Calculated properties

When SrY2CoO5 (space group Immm, #71) is calculated with DFT (PBEsol), the bulk modulus is 146 GPa. When Fe2Co3Ni3 (space group Pmmm) is calculated with EAM (force field), the bulk modulus is 161 GPa. When InAl2N2As (space group P3m1, #156) is calculated with PET-OMat-S (machine-learned potential), the bulk modulus is 104 GPa. When ZrMoN2 (space group P-6m2, #187) is calculated with PET-MAD-S 1.6 (machine-learned potential), the bulk modulus is 246 GPa. We ran SevenNet-l3i5 (machine-learned potential) on CdGa2GeN4 (space group I-4, #82) and found that its bulk modulus is 164 GPa. When GaAl2P2Sb (space group P3m1, #156) is calculated with DFT (LDA), the bulk modulus is 73 GPa. We ran DFT (PBE) on CaMgAsI (space group Pmm2, #25) and found that its bulk modulus is 24 GPa. When Hf5ZrN6 (space group P2/m, #10) is calculated with PET-MAD-S 1.6 (machine-learned potential), the bulk modulus is 225 GPa. We ran PET-OMAD-S (machine-learned potential) on HfZrN2 (space group P-6m2, #187) and found that its bulk modulus is 236 GPa. When Ag3ClBr2 (space group P-3m1, #164) is calculated with DFT (r2SCAN), the bulk modulus is 47 GPa. We ran PET-OMat-S (machine-learned potential) on Hf3Co3Ge2Si (space group P-62m, #189) and found that its bulk modulus is 169 GPa. We ran PET-OMat-S (machine-learned potential) on W6PtCo (space group Pm-3) and found that its bulk modulus is 283 GPa. When Zr6AlSb (space group C2/m, #12) is calculated with SevenNet-l3i5 (machine-learned potential), the bulk modulus is 85 GPa. We ran EAM (force field) on AgCo2Ni (space group P4mm) and found that its bulk modulus is 138 GPa. We ran PBE+D3(BJ) on cadmium metastannate (space group R32, #155) and found that its bulk modulus is 140 GPa. Experiment gives CdSnO3 (phase not stated) a bulk modulus of 185 GPa. When RuFe (space group Pm-3m, #221) is calculated with DFT (LDA), the bulk modulus is 278 GPa. When InBAsSb (space group P3m1, #156) is calculated with PW91, the bulk modulus is 61 GPa. When MgCdAl4O8 (space group F-43m, #216) is calculated with MACE-MPA-0 (machine-learned potential), the bulk modulus is 175 GPa. We ran DFT (PBEsol) on CdZnSn2O6 (space group R3) and found that its bulk modulus is 148 GPa. We ran MACE-MPA-0+D3(BJ) (machine-learned potential) on AgInSTe (space group C2) (C2 order) and found that its bulk modulus is 43 GPa. We ran SevenNet-l3i5 (machine-learned potential) on Cu2GaN2I (space group I-4m2) and found that its bulk modulus is 114 GPa. We ran PET-OMat-S (machine-learned potential) on Fe3Co2Pt (space group P4/mmm, #123) and found that its bulk modulus is 189 GPa. When h-scandium nitride (space group P6_3/mmc, #194) is calculated with DFT (PBE), the bulk modulus is 161 GPa. Experiment gives ScN (Fm-3m) a bulk modulus of 221 GPa (powder, synchrotron XRD in a diamond anvil cell to 53.9 GPa). We ran PET-OMat-S (machine-learned potential) on CrFeCoCd (space group F-43m, #216) and found that its bulk modulus is 133 GPa. When cubic gallium arsenide is calculated with DFT (PBE), the bulk modulus is 61 GPa. As measured, it has a bulk modulus of 76.9 GPa. When Al2PAs (space group R3m) is calculated with MACE-MPA-0 (machine-learned potential), the bulk modulus is 91 GPa. We ran SevenNet-0 (machine-learned potential) on 211 MAX phase Zr2CAl and found that its bulk modulus is 121 GPa. When Sr2ZrTiO6 (space group Amm2, #38) is calculated with MACE-MPA-0 (machine-learned potential), the bulk modulus is 123 GPa. When lead selenide (space group Pm-3m, #221) is calculated with GFN1-xTB (tight binding), the bulk modulus is 123 GPa. In the lab, PbSe (cubic, Fm-3m) shows a bulk modulus of 54 GPa (from elastic constants). When SnPb3TeSe3 (space group Cm, #8) is calculated with DFT (PBEsol), the bulk modulus is 42 GPa. We ran DFT (r2SCAN) on Hg3S2Te (space group P3m1) and found that its bulk modulus is 50 GPa. When WMoN2 (space group P-3m1, #164) is calculated with PET-OMat-S (machine-learned potential), the bulk modulus is 351 GPa.